hybrid DFT (HSE06) run on AgZnF₅ (space group P-1) finished: calculated bandgap energy = 2.20 eV
DFT (r2SCAN) run on Cs2Zn3S4 (space group P42/mcm) finished: mean atomic volume = 25.6 Å³ per atom
r2SCAN+rVV10 run on SrPbSnF6 (space group P-1) finished: mean atomic volume = 17.0 Å³ per atom
HSE06+D3 run on ordered CuAlSe₀.₅S₁.₅ (space group Pm) finished: calculated bandgap energy = 2.91 eV
DFT (r2SCAN) run on HfTi₂ (space group P6/mmm), (21-30)-oriented surface finished: specific surface energy = 2.22 J m-2
DFT (r2SCAN) run on Ba₂CuNiN₂ (space group P2₁/m), (100)-oriented surface finished: specific surface energy = 0.49 J m-2
vdW-DF3-opt2 run on ZrNI (space group R-3m) finished: mean atomic volume = 20.9 Å³ per atom
r2SCAN+rVV10, against HSE06's band edges run on Y₂Se₃ (space group Fddd), As-for-Se substitution finished: distance of the deepest charge transition level from the closer band edge = 0.89 eV, dopant acceptor level above the valence band maximum = 0.89 eV
DFT (r2SCAN) run on L10 PtZn (space group P4/mmm) finished: mean atomic volume = 14.2 Å³ per atom [observed: volume = 14.40 Å³/atom (diffraction)]
DFT (r2SCAN) run on K₄CdAs₂ (space group R-3m) finished: crystal density = 2.58 g/cm^3, formation energy with respect to competing phases = -49 meV/atom, cohesive energy of the solid = 2.01 eV/atom
r2SCAN+rVV10 run on Sr₄CuGaSi₂ (space group Amm2) finished: formation energy from the elements = -0.41 eV/atom
DFT-PBEsol run on TlPbErO₃ (space group Pnma) finished: mean atomic volume = 17.5 Å³ per atom